Simulation summary

At the DD-RSH-CAM with spin-orbit coupling level, RbAs4O6I (P6/mmm) shows a computed energy band gap of 4.5 eV.
At the DFT-HSE06 level, SrPb(BO3)2 (R-3) shows a computed energy band gap of 3.7 eV.
At the DFT-r2SCAN level, Ni2Ga2Si (nickel gallium silicide) (P3m1) shows a computed energy band gap of 0.0 eV.
At the DFT-HSE06 level, CdCl2 (C2/m) shows a computed energy band gap of 4.5 eV. Measurements on CdCl2 (R-3m) find a band gap of 6.4 eV (single crystal, near-normal-incidence reflectance).
At the DFT-HSE06 level, rhombohedral barium titanate shows a computed energy band gap of 3.8 eV. Measurements on BaTiO3 (P4mm) find a band gap of 3.2 eV.
At the DFT-HSE06 level, Rh2O3 (rhodium(III) oxide) (R-3c) shows a computed energy band gap of 2.5 eV. Experimentally, it has a band gap of 1.4 eV (I).
According to DFT-HSE06, KNa2Sb (Fm-3m) has a computed energy band gap of 1.4 eV. In the lab, it shows a band gap of 1.0 eV (cubic, AlCu2Mn type, p-type).
According to DD-r2SCANH with spin-orbit coupling, CsGeI3 (R3m) has a computed energy band gap of 1.2 eV. Experimentally, CsGeI3 (R3m) has a band gap of 1.6 eV.
According to DFT-r2SCAN, RbNbO(SO4)2 (Pnma) has a computed energy band gap of 3.4 eV.
According to DFT-r2SCAN, Ca26CrS27 (calcium chromium sulfide) (I4/mmm) has a computed energy band gap of 0.8 eV.
At the HSE06+D3 level, NbICl (F-43m) shows a computed energy band gap of 2.2 eV.
According to DFT-HSE06, BaSb2F12 (barium hexafluoroantimonate) (P-1) has a computed energy band gap of 7.4 eV.
According to DFT-HSE06, TiSnO4 (titanium tin oxide) (I41md) has a computed energy band gap of 3.4 eV.
At the DFT-HSE06 level, AcSBr (Pnma) shows a computed energy band gap of 3.8 eV.
According to DFT-HSE06, anticotunnite sodium sulfide has a computed energy band gap of 3.2 eV.
At the DFT-HSE06 level, Li2GeO3 (lithium metagermanate) (C2/m) shows a computed energy band gap of 6.4 eV. When Li2GeO3 (phase not stated) is measured, the optical gap is 6.0 eV (approximate value, photoluminescence).